Formula & Symmetry & Case & Functional & Heat of formation [eV atom⁻¹] & expt. \\
\hline
Hf2Al4C5 & R-3m & - & DFT-PBEsol & -0.41 & - \\
LiSnTe2 & R-3m & - & r²SCAN+rVV10 & -0.57 & - \\
IrSbS & Pca21 & - & DFT-r2SCAN & -0.58 & - \\
GeSe & Cmcm & - & r²SCAN+D4 & -0.22 & GeSe (Pnma): formation enthalpy = -50.3 kJ/mol (298.15 K) \\
LuTaO4 & Pbcn & - & r²SCAN+rVV10 & -3.54 & - \\
CaPbSe2 & R-3m & - & r²SCAN+rVV10 & -1.48 & - \\
Y5SnTe4 & I4/m & - & DFT-r2SCAN & -1.46 & - \\
Cd5TeSe4 & I-4m2 & - & r²SCAN+rVV10 & -0.68 & - \\
spinel Lu2MgSe4 & - & - & DFT-r2SCAN & -1.93 & - \\
Zn3Al2S6 & R3 & - & DFT-r2SCAN & -1.10 & - \\
LaBiO2Br2 & Cm & spin-unpolarized & r²SCAN+rVV10 & -2.31 & - \\
Li10Mg4O9 & P42/nmc & - & DFT-r2SCAN & -2.28 & - \\
HfTe2 & Fd-3m & - & DFT-r2SCAN & -0.97 & - \\
Ca2Ru3O8 & C2/m & - & DFT-r2SCAN & -1.84 & - \\
PtSbSe & P213 & - & r²SCAN+rVV10 & -0.47 & - \\
OsAl & Pm-3m & - & r²SCAN+rVV10 & -0.42 & formation enthalpy = -77 kJ/mol (powder, direct synthesis calorimetry) \\
LaNi2PtB & Imma & - & DFT-r2SCAN & -0.67 & - \\
InGa2N3 & Cmc21 & - & DFT-r2SCAN & -0.46 & - \\
Al2SnO5 & Cmcm & - & DFT-HSE06 & -2.52 & - \\
Zn2TeS & I-42d & - & r²SCAN+rVV10 & -0.72 & - \\
K2Te2 & P63/mmc & - & DFT-r2SCAN & -1.02 & - \\
Co2MnGe & Fm-3m & - & DFT-r2SCAN & -0.27 & formation enthalpy = -127 kJ/mol (give or take 0.031, at 298 K, by direct synthesis calorimetry) \\
AcNbO4 & I41/a & - & DFT-r2SCAN & -3.42 & - \\
hcp Tc & P63/mmc & - & r²SCAN+rVV10 & 0.00 & - \\
SrPd2In5 & Immm & - & DFT-r2SCAN & -0.56 & - \\
Y7Zr8RuN16 & P-1 & - & DFT-r2SCAN & -1.81 & - \\
CsCrF4 & P-62m & - & r²SCAN+U & -3.12 & - \\
U3Fe6Ge2 & Im-3m & - & DFT-r2SCAN & -0.15 & - \\
CuSO4 & Pnma & - & DFT-r2SCAN & -1.22 & formation enthalpy = -769.9 kJ/mol (orthorhombic, 298 K) \\
V5Ge3B & P63/mcm & spin-unpolarized & DFT-r2SCAN & -0.50 & - \\
Fe3Sn7 & Im-3m & - & DFT-r2SCAN & 0.23 & - \\
Ag24P36H & C2/m & - & DFT-r2SCAN & -0.01 & - \\